{"formula": "Pt2ZrTiS8", "case": "sheet, on the lattice of Hf2ZrTiS8", "xc": "PBE", "mean distance to the nearest neighbour [Å]": 2.450, "height between the outermost atoms [Å]": 2.845, "mean distance from the Pt site to its 6 nearest neighbours [Å]": 2.434}
{"formula": "Pt3Mg3ZnSn", "sg": "Pmm2, orthorhombic", "xc": "PET-OMat-S (machine-learned potential)", "remark": "without LO-TO splitting", "highest zone-center phonon frequency [cm-1]": 318}
{"formula": "V4NbC5", "sg": "I4/mmm, tetragonal", "xc": "PBE", "density of states within about 0.2 eV of the Fermi level [states/eV per atom]": 0.564}
{"formula": "LaYO3 (lanthanum yttrium oxide)", "sg": "P3m1, trigonal", "case": "+2.4% equibiaxial strain in (0001), other strain components zero", "xc": "GW (G₀W₀@PBE)", "calculated smallest direct gap [eV]": 6.113}
{"formula": "NbP (niobium phosphide)", "sg": "I41md, tetragonal", "xc": "PBE", "density [g/cm³]": 6.423, "mean distance to the nearest neighbour [Å]": 2.543, "lattice constant a [Å]": 3.348, "lattice constant c [Å]": 11.43, "mean distance from the Nb site to its 6 nearest neighbours [Å]": 2.547, "lab value": "density = 6.5 g/cm³ (tetragonal, 298 K), a = 3.335, c = 11.379 Å (non-centrosymmetric tetragonal, 300 K, powder XRD)"}
{"formula": "MoCu", "sg": "P-6m2, hexagonal", "xc": "LDA", "density [g/cm³]": 9.911, "mean distance to the nearest neighbour [Å]": 2.629, "lattice constant a [Å]": 2.629, "lattice constant c [Å]": 4.464, "mean distance from the Cu site to its 12 nearest neighbours [Å]": 2.664}
{"formula": "Sc2MnS4", "sg": "Fd-3m", "xc": "PBE", "largest spin moment on one atom [μB]": 4.064, "lab value": "ordered moment = 5.27 μB (cubic spinel, single crystal, for Mn, 1.38 K, single-crystal neutron diffraction refinement)"}
{"formula": "Ag5CuSn2", "sg": "Pmm2, orthorhombic", "case": "uniaxial strain ε = -1% along [010]", "xc": "r2SCAN+D3(BJ)", "density of states within about 0.2 eV of the Fermi level [states/eV per atom]": 0.264}
{"formula": "L12 NiAu3", "sg": "Pm-3m", "xc": "AM05", "remark": "doubtful", "density of states within about 0.2 eV of the Fermi level [states/eV per atom]": 0.614, "mean Fermi velocity [10⁵ m/s]": 5.186}
{"formula": "hafnium nickel tin half-Heusler", "xc": "PBE", "formation energy [eV/atom]": -0.6}
{"formula": "TiWGe", "sg": "P-62m, hexagonal", "case": "+1% equibiaxial strain in (11-20)", "xc": "WC", "density of states within about 0.2 eV of the Fermi level [states/eV per atom]": 0.890}
{"formula": "TiNbCN", "sg": "P4/mmm, tetragonal", "xc": "r²SCAN", "remark": "without LO-TO splitting", "highest zone-center phonon frequency [cm-1]": 584}
{"formula": "SrBaOsO4", "sg": "I4mm", "xc": "PBE", "density of states within about 0.2 eV of the Fermi level [states/eV per atom]": 0.421}
{"formula": "CrSBr (chromium sulfur bromide)", "case": "ultrathin sheet, uniaxial strain of -1.2% in the sheet plane, transverse to the shortest primitive vector", "xc": "PBEsol+U", "largest spin moment on one atom [μB]": 3.033}
{"formula": "Mn20Ni3C6", "sg": "R3m, rhombohedral", "xc": "PBE", "lattice constant a [Å]": 7.336, "lattice constant c [Å]": 18.06}
{"formula": "GeSb2S2Te2", "sg": "R-3m, rhombohedral", "xc": "vdW-DF2", "volume [Å³/atom]": 30}
{"formula": "Sc2CS", "sg": "P3m1, trigonal", "xc": "HSEsol", "calculated smallest direct gap [eV]": 2.119}
{"formula": "GaBNP", "sg": "P-6m2", "case": "+2.4% biaxial strain in the (0001) plane", "xc": "PBE+D4", "remark": "doubtful: the gap is so narrow that the bands may be crossed or inverted", "calculated band gap [eV]": 0.1}
{"formula": "ordered PtGe0.5Si0.5", "sg": "Pmc21, orthorhombic", "xc": "r²SCAN", "density of states within about 0.2 eV of the Fermi level [states/eV per atom]": 0.221}
{"formula": "ordered Hf0.5Ti0.5GeSi", "sg": "F222, orthorhombic", "xc": "LDA", "density of states within about 0.2 eV of the Fermi level [states/eV per atom]": 0.342}
{"formula": "BiSbSe2Te", "case": "ultrathin sheet", "xc": "PBEsol", "hole mass (harmonic mean over directions) [m_e]": 0.636}
{"formula": "rock-salt calcium selenide", "xc": "revPBE", "mean electronic relative permittivity": 5.474, "long-wavelength refractive index (mean over directions)": 2.340, "birefringence (extraordinary less ordinary index)": 0.000, "lab value": "electronic permittivity = 5.1 (rock-salt), refractive index = 2.274 (B1, at 589 nm)"}
{"formula": "GaAlAs2", "sg": "C222", "case": "+3% biaxial strain in the (010) plane, other dimensions held", "xc": "PBE", "energy relative to the unstrained cell [meV/atom]": 18.26, "mean in-plane stress, positive in tension [GPa]": 3.871}
{"formula": "MnNi2Cu", "sg": "Cmmm, orthorhombic", "case": "ε = +1% along [100], all other strain components zero", "xc": "LDA", "largest spin moment on one atom [μB]": 2.637, "energy relative to the unstrained cell [meV/atom]": 1.120, "uniaxial stress, positive in tension [GPa]": 3.413}